{"formula": "CuO4W", "sg": "P-1, no. 2", "case": "[010] axis strained uniaxially by -0.5%", "xc": "MACE-MPA-0 (machine-learned potential)", "mean atomic volume [A^3/atom]": 11.9, "experiment": "unstrained CuO4W (P-1): volume = 11.02 Å³/atom (diffraction)"}
{"formula": "Ba2CaO9Pb3", "sg": "P-3m1, no. 164", "xc": "PBEsol", "mean atomic volume [A^3/atom]": 15.4}